Simulation summary

Crystal & Symmetry & Functional & Calculated band gap Eg [eV] & measured \\
\hline
aluminium titanate & P-1 & r²SCAN & 3.8 & - \\
Ba5Sb2O2 & P4/mmm & HSE & 0.9 & - \\
BaAu2O2 & I41/amd & HSE & 2.6 & - \\
RbV4O10 & P-1 & PBE0 & 2.7 & - \\
SrO & P63/mmc & HSE & 4.7 & SrO (Fm-3m): band gap 5.7 eV \\
Cs2MnAl(CN)6 & Fm-3m & an optimally tuned hybrid with spin-orbit coupling & 4.7 & - \\
Ba4Be3SiO6N2 & C2/m & an optimally tuned hybrid with spin-orbit coupling & 4.5 & - \\
α-Bi2O3 & P21/c & HSE & 3.4 & band gap 2.8 eV (approximate) \\